Computed values

Crystal	Symmetry	System	Method	Calculated bandgap [eV]	measured
tetragonal CuSnO₂	P4/nmm, no. 129	-	PBE+D3	0.00	-
hexagonal ScInO₃	P6₃/mmc, no. 194	-	HSE03	3.69	-
tetragonal Sr₂InTaO₆	P4/mmm, no. 123	-	DFT-LDA	0.72	Sr2InTaO6 (P21/c): band gap = 3.84 eV (powder, diffuse reflectance)
AlBN2	R3m	+1% biaxial strain in the (0001) plane	HSE06@PBE	4.51	-
wurtzite zinc(II) sulfide	-	-1.2% equibiaxial strain in (112̄0)	PBE+D3	2.51	unstrained ZnS (2H, P63mc): band gap = 3.91 eV (2 K, gap at Gamma)
Al2ScN3	P3m1	on the lattice of Al2GaN3	HSE	4.14	-
monoclinic Ga₂AlN₃	Cm, no. 8	-	WC	2.37	Ga2AlN3 (alloy, P63mc): band gap = 4.09 eV (film, photoluminescence peak)
monoclinic Cd₄SiS₆	Cc, no. 9	under +4.5% shear between [010] and [001]	PBE+D4	1.54	unstrained Cd4SiS6 (monoclinic, Cc): band gap = 2.75 eV